BLYP gives KLaRu2Se6 in P4/mmm, No. 123 a density of states within about 0.2 eV of the Fermi level of 1.108 states/eV per atom, a spin polarisation near the Fermi level of -8.60 % and a largest spin moment on one atom of 0.660 μB.

DFT-PBEsol predicts that K2AgVSe4 in Fddd, No. 70 (-3% biaxial strain in the (001) plane) has a lattice constant a of 5.700 Å, a lattice constant b of 12.79 Å, a lattice constant c of 23.40 Å, a density of 4.306 g/cm³, a mean distance to the nearest neighbour of 2.562 Å and a shortest distance from V to its first shell of neighbours of 2.302 Å. In the lab, K2AgVSe4 (Fddd) shows a = 5.972, b = 13.302, c = 23.099 Å (diffraction, on the paper's own axes).

vdW-DF2 predicts that a sheet of GaSe has a calculated smallest direct gap of 1.250 eV.

PET-MAD-S 1.6 (machine-learned potential) gives Al3PAs2 in Cmc21, No. 36 a formation energy of -0.6 eV per atom.

DFT-PBEsol predicts that ordered SrZr0.25Ti0.75O3 in Pmmm, No. 47 (+0.5% biaxial strain in the (010) plane) has an electron effective mass of 0.59 electron masses.

DFT-PBEsol predicts that PtPdSi2 in Pmn21, No. 31 (+1.6% biaxial strain in the (100) plane) has a lattice constant a of 3.466 Å, a lattice constant b of 5.650 Å, a lattice constant c of 6.103 Å, a density of 9.938 g/cm³, a mean distance to the nearest neighbour of 2.442 Å and a shortest distance from Si to its first shell of neighbours of 2.435 Å.

DFT (r2SCAN) gives a nanosheet of CuBr (copper(I) bromide) a mean in-plane Young's modulus of the sheet of 26.33 N/m.

HSE06@PBE gives AsNbO4 in Pmn21, No. 31 a calculated smallest direct gap of 4.110 eV.

PET-OMAD-S (machine-learned potential) gives WSe3 in Cmcm (remark: without LO-TO splitting) a highest zone-center phonon of 281 cm⁻¹.

SevenNet-0 (machine-learned potential) predicts that Ba3GaPO7 in P63mc, No. 186 (remark: without LO-TO splitting) has a highest zone-center phonon of 1062 cm⁻¹.

r2SCAN+rVV10 gives HfSSe in C2/m (at 3 GPa) a lowest optical phonon at the zone centre (negative if imaginary) of 59.67 cm⁻¹.

PBE+D3(BJ) predicts that TiPt3SSe7 in P3m1, No. 156 has a lattice constant a of 3.697 Å, a lattice constant c of 20.40 Å, a density of 8.373 g/cm³ and a mean distance to the nearest neighbour of 2.511 Å.

DFT-PBE predicts that EuGa2S2Se2 in Pm, No. 6 (+1.5% biaxial strain in the (001) plane) has a volume of 26 Å³ per atom.

DFT-PBEsol gives Ni4In in P-6m2, No. 187 (on the lattice of Cu4In) a magnetic moment of 0.4 μB per atom.

DFT-PBEsol gives CoPtNi4Cu2 in P3m1 (at 2.5 GPa) a density of states within about 0.4 eV of the Fermi level of 1.212 states/eV per atom, a spin polarisation near the Fermi level of -60.53 % and a largest spin moment on one atom of 1.700 μB.

DFT (r2SCAN) gives tetragonal perovskite PbVO3 (+2.25% biaxial strain in the (001) plane, other dimensions held) a mean distance to the nearest neighbour of 1.949 Å, a shortest distance from O to its first shell of neighbours of 1.649 Å and a longest distance from O to its first shell of neighbours of 2.018 Å.

GFN1-xTB (tight binding) predicts that Si5C3Ge2 in Imm2, No. 44 (at 3 GPa) (remark: doubtful: it relaxed to a cell whose proportions differ from the given one's by over 8%) has a calculated band gap of 0.0 eV.

PBE+D3(BJ) predicts that WMoS4 in P-6m2 (-2.4% uniaxial strain along [11-20]) has a static dielectric constant of 12.

DFT-PBEsol predicts that Sc3BBi in Pm-3m, No. 221 has a lowest optical phonon at the zone centre (negative if imaginary) of 112.5 cm⁻¹.

rev-vdW-DF2 predicts that PbGeF2I2 in R-3m, No. 166 has a formation energy of -1.3 eV per atom.

DFT-PBEsol predicts that Al3As2Sb in P3m1 (-3% biaxial strain in the (11-20) plane) has a calculated smallest direct gap of 0.699 eV.

HSE06@PBE gives NaSrP in P-62m, No. 189 (+0.5% biaxial strain in the (0001) plane) a calculated smallest direct gap of 1.933 eV.

DFT (r2SCAN) predicts that HfTi2VO8 in P-4m2, No. 115 has a formation energy of -3.3 eV per atom.

DFT-PBE predicts that NaCrP2S7 in C2, No. 5 has a formation energy of -0.5 eV per atom.